Calculated properties

Compound; Symmetry; System; expt.; Theory; Remark; Result
orthorhombic Pb3CdSn2S6; Cmmm, No. 65; biaxially strained by -0.75% in the (100) plane; -; r2SCAN; doubtful: the average over energy may be far from the value at the Fermi level itself, and can even change the other way; electronic density of states near the Fermi level (within about 0.4 eV) 0.027 states/eV per atom
tetragonal Ti5B2Si; I4/mcm, No. 140; -; -; SCAN; -; electronic density of states near the Fermi level (within about 0.4 eV) 1.206 states/eV per atom
monoclinic TaNb2C3; C2/m, No. 12; ordered, space group C2/m, 44% unlike pairs; -; r2SCAN; -; electronic density of states near the Fermi level (within about 0.4 eV) 0.397 states/eV per atom
tetragonal W5Ge3; I4/mcm, No. 140; -; -; PBE; doubtful: the average over energy may be far from the value at the Fermi level itself, and can even change the other way; electronic density of states near the Fermi level (within about 0.4 eV) 0.621 states/eV per atom
monoclinic Sn3PbGe4Si4; Cm, No. 8; -; -; revTPSS; -; electronic density of states near the Fermi level (within about 0.4 eV) 0.063 states/eV per atom
orthorhombic Ta2NbPS10; Pmm2, No. 25; pressure: 1 GPa; -; PBEsol; doubtful: the cell's symmetry or starting geometry may have kept it from a lower structure; electronic density of states near the Fermi level (within about 0.4 eV) 0.419 states/eV per atom
monoclinic YPd3N2I2; Cc, No. 9; biaxially strained by -4.5% in the (001) plane; -; PBE; -; "electronic density of states near the Fermi level (within about 0.4 eV) 0.442 states/eV per atom; energy relative to the unstrained structure 19.00 meV per atom; ⟨σ_∥⟩ (tension positive) -2.987 GPa"
trigonal W3ReS4Se4; P3m1, No. 156; pressure: 4 GPa; -; LDA; -; electronic density of states near the Fermi level (within about 0.4 eV) 0.216 states/eV per atom
rhombohedral Ga2InB3Sb6; R3, No. 146; pressure: 3 GPa; -; rev-vdW-DF2; -; electronic density of states near the Fermi level (within about 0.4 eV) 0.311 states/eV per atom
FeI2; P-3m1; +1% biaxial strain in the (0001) plane; unstrained FeI2 (P-3m1): ordered moment = 3.7 μB (for Fe); rev-vdW-DF2; -; "electronic density of states near the Fermi level (within about 0.4 eV) 1.027 states/eV per atom; maximum local spin moment 3.346 μB; energy relative to the unstrained structure 1.309 meV per atom; ⟨σ_∥⟩ (tension positive) 0.642 GPa"
hexagonal BaW6O18; P6mm, No. 183; (0001)-plane biaxial strain: +3%, cell clamped out of plane; -; PBEsol; -; "electronic density of states near the Fermi level (within about 0.4 eV) 0.181 states/eV per atom; ⟨σ_∥⟩ (tension positive) 12.32 GPa"
trigonal Ag5CuSn6; P-3m1, No. 164; (0001)-plane biaxial strain: -1.5%, cell clamped out of plane; -; PBE+D3(BJ); -; "electronic density of states near the Fermi level (within about 0.4 eV) 0.344 states/eV per atom; ⟨σ_∥⟩ (tension positive) -2.826 GPa"
trigonal Sn2Re2S7Se; P3m1, No. 156; (0001)-plane biaxial strain: +2%, cell clamped out of plane; -; vdW-DF-C09; -; electronic density of states near the Fermi level (within about 0.4 eV) 0.323 states/eV per atom
trigonal GeBiGa3Te7; P3m1, No. 156; biaxially strained by -0.75% in the (0001) plane; -; PBEsol; doubtful: the average over energy may be far from the value at the Fermi level itself, and can even change the other way; electronic density of states near the Fermi level (within about 0.4 eV) 0.334 states/eV per atom
orthorhombic TiMo3Te8; Imm2, No. 44; -; -; PBE; -; electronic density of states near the Fermi level (within about 0.4 eV) 0.422 states/eV per atom
trigonal ZrTa5C6; P-3m1, No. 164; -; -; PBEsol; -; electronic density of states near the Fermi level (within about 0.4 eV) 0.304 states/eV per atom
trigonal TaW2Mo2C5; P3m1, No. 156; ordered, space group P3m1, 7% unlike pairs; -; revPBE; -; electronic density of states near the Fermi level (within about 0.4 eV) 0.297 states/eV per atom
trigonal TaNb4CrN6; P3m1, No. 156; +0.8% strain applied along the [11-20] axis; -; PBEsol; -; "electronic density of states near the Fermi level (within about 0.4 eV) 0.305 states/eV per atom; energy relative to the unstrained structure 1.013 meV per atom; longitudinal stress in uniaxial tension (+) or compression (−) 4.218 GPa"
Co3Ni2Si10; C2/m; +2.25% shear strain between [010] and [001]; -; LDA; -; "electronic density of states near the Fermi level (within about 0.4 eV) 0.208 states/eV per atom; energy relative to the unstrained structure 1.439 meV per atom; stress in shear 1.656 GPa"
orthorhombic PdNi6AuIn4; Pmm2, No. 25; biaxially strained by +1.6% in the (001) plane; -; r2SCAN; -; electronic density of states near the Fermi level (within about 0.4 eV) 0.721 states/eV per atom
monoclinic Ti7TaSiC3; Cm, No. 8; sheared by +3% between the [001] and [010] axes; -; PBE; -; "electronic density of states near the Fermi level (within about 0.4 eV) 0.707 states/eV per atom; energy relative to the unstrained structure 0.656 meV per atom; stress in shear 0.445 GPa"
Mn3IrN; P-4m2; -; -; r2SCAN; -; "electronic density of states near the Fermi level (within about 0.4 eV) 0.416 states/eV per atom; maximum local spin moment 3.357 μB"
orthorhombic WPbSi2O8; Pmmm, No. 47; -; -; revPBE; doubtful; electronic density of states near the Fermi level (within about 0.4 eV) 0.328 states/eV per atom
monoclinic PbGe3; Cm, No. 8; with the lattice vectors of SnGe3; -; r2SCAN; -; electronic density of states near the Fermi level (within about 0.4 eV) 0.115 states/eV per atom